Simulation summary

CuBa₂Cl₆ (I4/mmm, #139)
functional: DFT (LDA)
volume per atom: 22.6 Å3/atom

Cd2SeTe (P3m1)
functional: DFT-r2SCAN
volume per atom: 32.0 Å3/atom

Ta2WGe2 (P4/mbm), +1.5% biaxial strain in the (001) plane
functional: DFT-PBEsol
volume per atom: 16.1 Å3/atom

HfBaSe₃ (Amm2, #38)
functional: DFT-r2SCAN
volume per atom: 28.4 Å3/atom

PtCoFe₁₄ (I4/mmm, #139)
functional: EAM (force field)
volume per atom: 11.6 Å3/atom

BiTi₂ (I4/mmm, #139), at 4 GPa
functional: DFT-r2SCAN
volume per atom: 19.6 Å3/atom

C₆H₄Br₂O₂S (Pc, #7), -1% biaxial strain in the (001) plane
functional: r2SCAN+D3(BJ)
volume per atom: 13.3 Å3/atom

SrBa₂O₃ (C2/m, #12), C2/m order
functional: DFT-PBEsol
volume per atom: 19.4 Å3/atom

AlNb₁₅ (Pm3̄m, #221)
functional: DFT-PBEsol
volume per atom: 17.4 Å3/atom

In₄GaAsSb₄ (R3m, #160), +1% uniaxial strain along [0001]
functional: DFT-r2SCAN
volume per atom: 33.0 Å3/atom

In5Ga3Te8 (Pm), +0.5% biaxial strain in the (001) plane
functional: DFT-PBEsol
volume per atom: 27.9 Å3/atom

Cu9In2Ge (P4/mmm), +2% biaxial strain in the (110) plane
functional: BEEF-vdW
volume per atom: 14.6 Å3/atom

VLi₃O₄ (I4̄3m, #217)
functional: r2SCAN+SOC
volume per atom: 8.3 Å3/atom
experiment: VLi3O4 (Pmn21): volume = 10.65 Å³/atom (diffraction)

Ti3Mo2Cu (P-3m1)
functional: DFT-r2SCAN
volume per atom: 15.2 Å3/atom

CuAg₄Ir₃ (P2/m, #10)
functional: SevenNet-0 (machine-learned potential)
volume per atom: 16.0 Å3/atom

HfMn2Cu (P4/mmm)
functional: PET-OMat-S (machine-learned potential)
volume per atom: 14.5 Å3/atom

SnAl₂BaO₆ (P4/mmm, #123)
functional: SevenNet-l3i5 (machine-learned potential)
volume per atom: 11.2 Å3/atom

Al₅Cu₃Ag₂ (Cm, #8)
functional: DFT-PBEsol
volume per atom: 15.0 Å3/atom

MgGeZnSe₃ (P3m1, #156)
functional: TM
remark: doubtful: the cell isn't fully relaxed
volume per atom: 20.1 Å3/atom

In₄TlI₅ (R3̄m, #166)
functional: DFT-HSE06
volume per atom: 43.8 Å3/atom

InSc₂N (R3̄m, #166)
functional: DFT-r2SCAN
volume per atom: 17.2 Å3/atom

GaIn₅Te₈ (I4̄, #82)
functional: DFT-r2SCAN
volume per atom: 33.3 Å3/atom

CS₂ (P4₂/mnm, #136)
functional: PET-MAD-S 1.6+D3(BJ) (machine-learned potential)
remark: doubtful: it relaxed to a cell whose proportions differ from the given one's by over 8%
volume per atom: 26.6 Å3/atom

AlCuV (P4/nmm, #129), -0.5% biaxial strain in the (100) plane
functional: BEEF-vdW
volume per atom: 13.6 Å3/atom